Cs2Li4WO6 in P-3m1 was studied in r2SCAN, where its electron band mass equals 1.23 mₑ.
pyrite-type SnO2 in Pa-3 (+3.38% shear strain between [110] and [001]) was studied in revTPSS (remark: doubtful), where its hole effective mass mh* harmonically averaged over directions equals 2.213 mₑ.
Within PET-OMat-S (machine-learned potential), Sc6CoZn5 in Immm is found to have an incompressibility of 79 GPa.
87R-SiC ((11-20) biaxial strain, ε∥ = +2.4%, ε⊥ = 0) was studied in HSE06, where its calculated band-gap energy equals 2.69 eV. When unstrained SiC (6-layer polytype, P63mc) is measured, the band gap is 3.02 eV (an indirect gap, less the exciton's binding energy, at 4.2 K, by photoluminescence).